Computed values

crystal	symmetry	functional	cell volume per atom [Å3/atom]	experimental value
anti-NiAs-type NbN	-	DFT (PBEsol)	10.4	volume = 10.55 Å³/atom (diffraction)
BiOF	Fddd, orthorhombic	r2SCAN meta-GGA	15.6	BiOF (P4/nmm): volume = 14.57 Å³/atom (diffraction)